Calculations on calcite-type cadmium carbonate (-0.75% uniaxial strain along [0001]) with PET-OMAD-S (machine-learned potential) yield an average volume per atom of 11.4 Å³ per atom. Experiment gives unstrained CdCO3 (R-3c) a volume of 11.39 Å³/atom (diffraction).
Calculations on γ-TiAl [P4/mmm] (-3% biaxial strain in the (001) plane) with EAM (force field) (remark: without LO-TO splitting) yield a highest phonon wavenumber at q = 0 (without LO–TO splitting) of 419 cm⁻¹.
With DFT (PBEsol), we obtain for RuCuNb2 [P4/mmm] a Debye temperature (elastic) of 321.5 K.
Calculations on diamond-cubic Ge [Fd-3m] (+1.5% biaxial strain in the (001) plane) with LAK yield an average volume per atom of 24.8 Å³ per atom. In experiments on unstrained Ge (Fd-3m), the volume is 22.64 Å³/atom (298 K, diffraction).
Calculations on ordered Mg0.5Zn0.5O [P-6m2] (+2% uniaxial strain along [1-100]) with PET-OMat-S (machine-learned potential) yield a lowest zone-center optical phonon frequency (negative if imaginary) of 191.2 cm⁻¹.
With DFT (PBEsol), we obtain for rutile tin dioxide [P42/mnm] (at 12 GPa) a lattice constant a of 4.665 angstrom, a c-axis lattice parameter of 3.185 angstrom, a ρ of 7.221 g/cc, a mean nearest-neighbor separation of 2.016 angstrom, a minimum first-shell distance around O of 2.016 angstrom and a longest O–X distance (X = first-shell neighbor) of 2.045 angstrom. In experiments on SnO2 (P42/mnm) at ambient pressure, a = 4.736, c = 3.187 Å (diffraction) and the density is 6.99 g/cm³.
With DFT (PBEsol), we obtain for Ca2PI [R-3m] a lowest zone-center optical phonon frequency (negative if imaginary) of 70.59 cm⁻¹, a directionally averaged lattice thermal conductivity κ_L at 300 K of 2.500 W/(m·K), a 300 K lattice thermal conductivity (LTC) transverse to the c axis of 2.906 W/(m·K), a c-axis lattice thermal conductivity at 300 K of 1.689 W/(m·K) and an orientation-averaged phonon thermal conductivity at 300 K for isotopically pure material of 2.510 W/(m·K).
Calculations on half-Heusler zirconium nickel tin [F-43m] with DFT (PBEsol) (remark: doubtful) yield an average volume per atom of 18.6 Å³ per atom. As measured, it has a volume of 19.04 Å³/atom (diffraction).
Calculations on α-germanium telluride [R3m] (+1.2% biaxial strain in the (0001) plane) with PET-OMAD-S (machine-learned potential) yield an average volume per atom of 26.3 Å³ per atom. As measured, unstrained GeTe (Fm-3m) has a volume of 27.16 Å³/atom (diffraction).
Calculations on InGa2AlAs4 [P-4m2] (on the lattice of InGa2AlP4) with PBE+D4 (remark: doubtful) yield a m_e* of 0.10 mₑ.
Calculations on ordered Ta0.5Nb0.5C [P-3m1] with DFT (PBE) yield an average volume per atom of 11.9 Å³ per atom.
With DFT (PBEsol), we obtain for zinc-blende aluminum arsenide [F-43m] (at 2 GPa) a m_e* of 0.30 mₑ. Experimentally, AlAs (F-43m) at ambient pressure has an electron mass of 0.71 m_e (low temperature).